DFT results

Compound & Symmetry & System & Functional & Formation energy [eV atom⁻¹] & experiment \\
\hline
SiPN3 & Cc & - & DFT-PBE & -0.62 & - \\
Lu2CuPS2 & C2/m & - & DFT (r2SCAN) & -1.68 & - \\
Zr10Pb3Bi3 & P-62m & - & DFT (r2SCAN) & -0.40 & - \\
ZrBeZn & P63mc & - & DFT (r2SCAN) & -0.26 & - \\
Tl2MgF4 & I4/mmm & - & DFT (r2SCAN) & -2.74 & - \\
NaSnS2 & R-3m & - & DFT (r2SCAN) & -0.81 & - \\
Sr2ZrGeO6 & P63/mmc & - & DFT (r2SCAN) & -3.02 & - \\
GdScCl6 & R-3 & - & DFT (r2SCAN) & -2.48 & - \\
SrHfTa2O8 & P2/c & - & hybrid DFT (HSE06) & -3.21 & - \\
HfAuAl & P63mc & no spin & DFT (r2SCAN) & -0.62 & - \\
VIrAl & P63/mmc & - & DFT-PBE & -0.55 & - \\
BaZn2P2 & P-3m1 & - & DFT-PBE & -0.68 & - \\
Na2(BF4)F & I-42m & - & DFT (r2SCAN) & -2.89 & - \\
La3LuO4Br4 & P4mm & - & hybrid DFT (HSE06) & -3.10 & - \\
Hf(AsO4)Cl & P21/m & - & DFT (r2SCAN) & -2.25 & - \\
WCoP & Pnma & - & DFT (r2SCAN) & -0.37 & - \\
BaNdMn2O6 & P4/mmm & - & DFT (r2SCAN) & -2.78 & - \\
Be11SiB2C4 & P-4m2 & - & DFT (r2SCAN) & -0.16 & - \\
potassium lanthanum fluoride (KLaF4) & P21/m & - & r2SCANh & -4.05 & - \\
AlCrF5 & C2/c & - & r2SCAN+U & -3.37 & - \\
RbAgMn3Se4 & P2 & - & r2SCAN+rVV10 & -0.90 & - \\
NbVMoO8 & Cm & - & DFT (r2SCAN) & -2.43 & - \\
sodium periodate (NaIO4) & P-1 & - & DFT-PBE & -0.59 & NaIO4 (I41/a): formation enthalpy = -429.28 kJ/mol, or -0.74153 eV/atom (298 K) \\
TlAgS & Pnma & - & optB86b-vdW & -0.22 & formation enthalpy = -72.91 kJ/mol (298 K, EMF) \\
CaYScO4 & Imma & - & DFT-PBE & -3.36 & - \\
LaMn2AsF4 & Pmmm & - & r2SCAN+U & -2.53 & - \\
ordered ReTe1.5S0.5 & P-1 & - & r2SCAN+rVV10 & -0.17 & - \\
Gd6PdGa3 & Cm & - & DFT (r2SCAN) & -0.57 & - \\
Ti2TaZnC2 & P63/mmc & - & DFT (r2SCAN) & -0.72 & - \\
Ca(HSO4)2·H2O & C2 & - & r2SCAN+rVV10 & -1.66 & - \\
Mn2UO6 & C2/m & - & r2SCAN+U & -2.51 & - \\
SrZr2SnS6 & Pmc21 & - & DFT (r2SCAN) & -1.64 & - \\